Computed values

As2 In2 Sr1 (No. 194)
functional: r2SCAN
elastic stiffness constant C33: 95.0 GPa
elastic stiffness constant C44: 30.9 GPa
elastic stiffness constant C66: 34.5 GPa

cubic diamond (carbon)
functional: optB88-vdW
elastic stiffness constant C33: 1050 GPa
elastic stiffness constant C44: 554 GPa
elastic stiffness constant C66: 554 GPa
experiment: C44 577 GPa (cubic, single crystal)

monoclinic Cu2GeS3 (Cc)
functional: HSE06+D3
elastic stiffness constant C33: 150 GPa
elastic stiffness constant C44: 30.9 GPa
elastic stiffness constant C66: 40.0 GPa

galaxite (manganese(II) aluminate)
functional: vdW-DF2
elastic stiffness constant C33: 244 GPa
elastic stiffness constant C44: 96.5 GPa
elastic stiffness constant C66: 96.5 GPa
experiment: C44 124.9 GPa (single crystal, Brillouin scattering)